DFT results

Within r²SCAN, Au2 Pb1 U1 (I4/mmm) is found to have a largest atom-resolved magnetic moment of 2.56 Bohr magnetons, a magnetisation μ$_{0M}$ of 0.00 T, an abs((N_↑ − N_↓)/(N_↑ + N_↓)) at E$_{F}$ of 0.0 % and an energetic preference for ferromagnetism over the lowest-lying alternative ordering of -35 meV per magnetic atom.
Y2ThCu4 (Imm2) was studied in r²SCAN, where its largest atom-resolved magnetic moment equals 0.09 Bohr magnetons, its magnetisation μ$_{0M}$ equals 0.04 T, its abs((N_↑ − N_↓)/(N_↑ + N_↓)) at E$_{F}$ equals 1 % and its energetic preference for ferromagnetism over the lowest-lying alternative ordering equals 5 meV per magnetic atom.
Within r²SCAN, As2 Gd1 Ni4 (P4$_{2}$/mnm) is found to have a largest atom-resolved magnetic moment of 7.04 Bohr magnetons, a magnetisation μ$_{0M}$ of 0.00 T, an abs((N_↑ − N_↓)/(N_↑ + N_↓)) at E$_{F}$ of 0.0 % and an energetic preference for ferromagnetism over the lowest-lying alternative ordering of -7 meV per magnetic atom.
Mo2 Ni15 Sr2 (R$\bar{3}$m) was studied in r²SCAN, where its largest atom-resolved magnetic moment equals 0.59 Bohr magnetons, its magnetisation μ$_{0M}$ equals 0.28 T, its abs((N_↑ − N_↓)/(N_↑ + N_↓)) at E$_{F}$ equals 38 % and its energetic preference for ferromagnetism over the lowest-lying alternative ordering equals 24 meV per magnetic atom.
Ba1 Ca2 La1 Si2 (P4/nmm) was studied in PBE, where its largest atom-resolved magnetic moment equals 0.18 Bohr magnetons, its magnetisation μ$_{0M}$ equals 0.05 T, its abs((N_↑ − N_↓)/(N_↑ + N_↓)) at E$_{F}$ equals 45 % and its energetic preference for ferromagnetism over the lowest-lying alternative ordering equals 5 meV per magnetic atom.
C1 Ti1 V2 (I4/mmm) was studied in r²SCAN+rVV10, where its largest atom-resolved magnetic moment equals 0.34 Bohr magnetons, its magnetisation μ$_{0M}$ equals 0.08 T, its abs((N_↑ − N_↓)/(N_↑ + N_↓)) at E$_{F}$ equals 0.0 % and its energetic preference for ferromagnetism over the lowest-lying alternative ordering equals 4 meV per magnetic atom.
Within r²SCAN, τ-MnAl (P4/mmm) is found to have a largest atom-resolved magnetic moment of 3.16 Bohr magnetons, a magnetisation μ$_{0M}$ of 0.00 T, an abs((N_↑ − N_↓)/(N_↑ + N_↓)) at E$_{F}$ of 0.0 % and an energetic preference for ferromagnetism over the lowest-lying alternative ordering of -48 meV per magnetic atom. As measured, MnAl (L1_0, P4/mmm) has a saturation magnetisation of 0.704 T. As measured, MnAl (τ, P4/mmm) has an ordered moment of 1.94 μB (for Mn).
Ba1 Fe2 O6 Sr1 (R$\bar{3}$m) was studied in r²SCAN+U, where its largest atom-resolved magnetic moment equals 3.61 Bohr magnetons, its magnetisation μ$_{0M}$ equals 0.46 T, its abs((N_↑ − N_↓)/(N_↑ + N_↓)) at E$_{F}$ equals 100 % and its energetic preference for ferromagnetism over the lowest-lying alternative ordering equals -24 meV per magnetic atom.
As2 Eu1 Rh2 (I4/mmm) was studied in r²SCAN, where its largest atom-resolved magnetic moment equals 6.87 Bohr magnetons, its magnetisation μ$_{0M}$ equals 0.00 T, its abs((N_↑ − N_↓)/(N_↑ + N_↓)) at E$_{F}$ equals 0.0 % and its energetic preference for ferromagnetism over the lowest-lying alternative ordering equals -24 meV per magnetic atom.
Within r²SCAN, Ni17Ag6Ge3 (P-1) (remark: the magnetic order is undecided) is found to have a largest atom-resolved magnetic moment of 0.80 Bohr magnetons, a magnetisation μ$_{0M}$ of 0.25 T, an abs((N_↑ − N_↓)/(N_↑ + N_↓)) at E$_{F}$ of 58 % and an energetic preference for ferromagnetism over the lowest-lying alternative ordering of 0.0 meV per magnetic atom.
Within r²SCAN+rVV10, TiSiSe (I4/mmm) (remark: the magnetic order is undecided) is found to have a largest atom-resolved magnetic moment of 0.15 Bohr magnetons, a magnetisation μ$_{0M}$ of 0.04 T, an abs((N_↑ − N_↓)/(N_↑ + N_↓)) at E$_{F}$ of 55 % and an energetic preference for ferromagnetism over the lowest-lying alternative ordering of 1 meV per magnetic atom.
cubic BaMoO$_{3}$ was studied in r²SCAN, where its largest atom-resolved magnetic moment equals 0.82 Bohr magnetons, its magnetisation μ$_{0M}$ equals 0.00 T, its abs((N_↑ − N_↓)/(N_↑ + N_↓)) at E$_{F}$ equals 0.0 % and its energetic preference for ferromagnetism over the lowest-lying alternative ordering equals -112 meV per magnetic atom.
As2 Cu2 Mg1 Mn1 (P4mm) was studied in r²SCAN, where its largest atom-resolved magnetic moment equals 4.15 Bohr magnetons, its magnetisation μ$_{0M}$ equals 0.00 T, its abs((N_↑ − N_↓)/(N_↑ + N_↓)) at E$_{F}$ equals 0.0 % and its energetic preference for ferromagnetism over the lowest-lying alternative ordering equals -63 meV per magnetic atom.
Within r²SCAN, CaGdPd6 (Pmma) (remark: the magnetic order is undecided) is found to have a largest atom-resolved magnetic moment of 7.02 Bohr magnetons, a magnetisation μ$_{0M}$ of 0.60 T, an abs((N_↑ − N_↓)/(N_↑ + N_↓)) at E$_{F}$ of 1 % and an energetic preference for ferromagnetism over the lowest-lying alternative ordering of 0.0 meV per magnetic atom.
Gd3 Ni2 (R$\bar{3}$) was studied in r²SCAN (remark: the magnetic order is undecided), where its largest atom-resolved magnetic moment equals 7.23 Bohr magnetons, its magnetisation μ$_{0M}$ equals 2.36 T, its abs((N_↑ − N_↓)/(N_↑ + N_↓)) at E$_{F}$ equals 44 % and its energetic preference for ferromagnetism over the lowest-lying alternative ordering equals 4 meV per magnetic atom. In the lab, Gd3 Ni2 (C2/m) shows a net moment of 4.2 μB/atom (at 5 K, by magnetisation, on a polycrystal).
Mg2 Mn1 O6 Sb1 (P1) was studied in r²SCAN+U, where its largest atom-resolved magnetic moment equals 3.36 Bohr magnetons, its magnetisation μ$_{0M}$ equals 0.00 T and its energetic preference for ferromagnetism over the lowest-lying alternative ordering equals -1 meV per magnetic atom.
Within PBE, Ni3 Rb1 S3 (Fmmm) is found to have a largest atom-resolved magnetic moment of 0.57 Bohr magnetons, a magnetisation μ$_{0M}$ of 0.00 T, an abs((N_↑ − N_↓)/(N_↑ + N_↓)) at E$_{F}$ of 0.0 % and an energetic preference for ferromagnetism over the lowest-lying alternative ordering of -2 meV per magnetic atom.
Within r²SCAN+rVV10, Fe3 Ge1 Te2 (P6$_{3}$/mmc) is found to have a largest atom-resolved magnetic moment of 2.77 Bohr magnetons, a magnetisation μ$_{0M}$ of 0.69 T, an abs((N_↑ − N_↓)/(N_↑ + N_↓)) at E$_{F}$ of 36 % and an energetic preference for ferromagnetism over the lowest-lying alternative ordering of 6 meV per magnetic atom. When it is measured, the ordered moment is 1.625 μB (for Fe, saturation moment per Fe at 0 K) and the saturation moment per atom is 0.7391 μB (2 K, vibrating-sample magnetometry).
As1 Co1 V1 (Pnma) was studied in r²SCAN, where its largest atom-resolved magnetic moment equals 1.70 Bohr magnetons and its magnetisation μ$_{0M}$ equals 0.00 T.
rutile NiO$_{2}$ was studied in r²SCAN, where its largest atom-resolved magnetic moment equals 0.29 Bohr magnetons, its magnetisation μ$_{0M}$ equals 0.18 T and its energetic preference for ferromagnetism over the lowest-lying alternative ordering equals 7 meV per magnetic atom.
GdBeB (P-6m2) was studied in r²SCAN, where its largest atom-resolved magnetic moment equals 7.14 Bohr magnetons, its magnetisation μ$_{0M}$ equals 1.97 T, its abs((N_↑ − N_↓)/(N_↑ + N_↓)) at E$_{F}$ equals 28 % and its energetic preference for ferromagnetism over the lowest-lying alternative ordering equals 102 meV per magnetic atom.
Fe1 Na3 O4 (Fmm2) was studied in r²SCAN+U, where its largest atom-resolved magnetic moment equals 2.40 Bohr magnetons, its magnetisation μ$_{0M}$ equals 0.00 T and its energetic preference for ferromagnetism over the lowest-lying alternative ordering equals -17 meV per magnetic atom.
Within r²SCAN+rVV10, F11 Sc6 (R$\bar{3}$m) is found to have a largest atom-resolved magnetic moment of 0.45 Bohr magnetons, a magnetisation μ$_{0M}$ of 0.11 T, an abs((N_↑ − N_↓)/(N_↑ + N_↓)) at E$_{F}$ of 100 % and an energetic preference for ferromagnetism over the lowest-lying alternative ordering of 18 meV per magnetic atom.
Within r²SCAN, As2 Eu1 Ir2 (P4/nmm) is found to have a largest atom-resolved magnetic moment of 6.72 Bohr magnetons, a magnetisation μ$_{0M}$ of 0.00 T, an abs((N_↑ − N_↓)/(N_↑ + N_↓)) at E$_{F}$ of 0.0 % and an energetic preference for ferromagnetism over the lowest-lying alternative ordering of -11 meV per magnetic atom.